compound	space group	system	functional	remark	volume [Å³ per atom]	experiment
GaCd2AgO4	Pmn2_1	-	r2SCAN+D4	-	14.7	-
Rb4Li2BiSb	Amm2	-	r2SCAN meta-GGA	-	40.6	-
rutile ruthenium(IV) oxide	-	-	HISS	-	10.2	volume = 10.45 Å³/atom (diffraction)
Ru2Ti2C3N	Cmmm	-	AM05	-	9.9	-
InY3N	Pm-3m	ε_biax = +0.75% in the (001) plane	DFT (PBEsol)	-	21.8	-
GaRuAl	Cmcm	-	r2SCAN meta-GGA	-	13.8	-
Tl2GaZr	I4/mmm	-	DFT-LDA	-	20.4	-
ZnAg2Sr	R-3m	-	DFT (PBEsol)	-	23.5	-
RuLaBa2O6	P-1	pressurized to 16 GPa	HSE06 hybrid DFT	not the ground state	14.1	RuLaBa2O6 (P-1) at ambient pressure: volume = 15.59 Å³/atom (diffraction)
BiVTe	Pmn2_1	-	SevenNet-0 (machine-learned potential)	not the ground state	25.5	-
MgBa2O3	P-3m1	-	DFT (PBEsol)	-	16.8	-
SrAg2PbCl6	R-3	at 4.5 GPa	SCAN+rVV10	-	24.4	-
CaPbSe2	Cmmm	-	r2SCAN+SOC	-	27.9	-
Sc2Cu2SO3	Cm	-	SevenNet-0 (machine-learned potential)	-	13.9	-
ZrHgCu2Se2Te2	Fmm2	-	PET-OMat-S (machine-learned potential)	-	27.9	-
Zn2BeMgSe4	R3m	-	r2SCAN meta-GGA	-	22.2	-
ZnAgAu2Sc2Mg2	P-4m2	-	DFT (PBEsol)	-	17.8	-
Al2La3	Immm	-	HSE06 hybrid DFT	-	29.4	-
magnesium boron nitride	P4/mmm	pressurized to 10 GPa	PET-OMAD-S (machine-learned potential)	-	9.9	Mg3BN3 (P63/mmc) at ambient pressure: volume = 12.46 Å³/atom (diffraction)
InAu3	P4/mmm	-	r2SCAN+SOC	-	18.8	InAu3 (Pmmn): volume = 17.98 Å³/atom (diffraction)
Mg2SeTe	R-3m	+0.5% uniaxial strain parallel to [1-100]	optB88-vdW	-	24.2	-
Ag2ZnSiS2Te2	C2	-	MACE-MPA-0 (machine-learned potential)	-	25.9	-
Nb2ZrC3	Immm	-	r2SCAN meta-GGA	-	11.8	-
Cd5ZnSeS3Te2	Cm	-1% biaxial strain in the (010) plane	HISS+SOC	-	27.4	-